We ran GFN1-xTB (tight binding) on InGa5P6 in P3m1, no. 156 and found that its bulk modulus is 71 GPa. We ran r²SCAN on pyrochlore Sc2Si2O7 in Fd-3m (-2% biaxial strain in the (111) plane) and found that its lattice constant a is 9.214 Å, its density is 4.387 g/cm³, its mean distance to the nearest neighbour is 1.821 Å, its shortest distance from O to its first shell of neighbours is 1.744 Å, its longest distance from O to its first shell of neighbours is 2.010 Å and its strain normal to the (111) plane is 1.619 %. When unstrained Sc2Si2O7 (Fd-3m) is measured, a = 9.287 Å (powder, X-ray diffraction). When unstrained Sc2Si2O7 (pyrochlore, Fd-3m) is measured, the density is 4.28 g/cm³.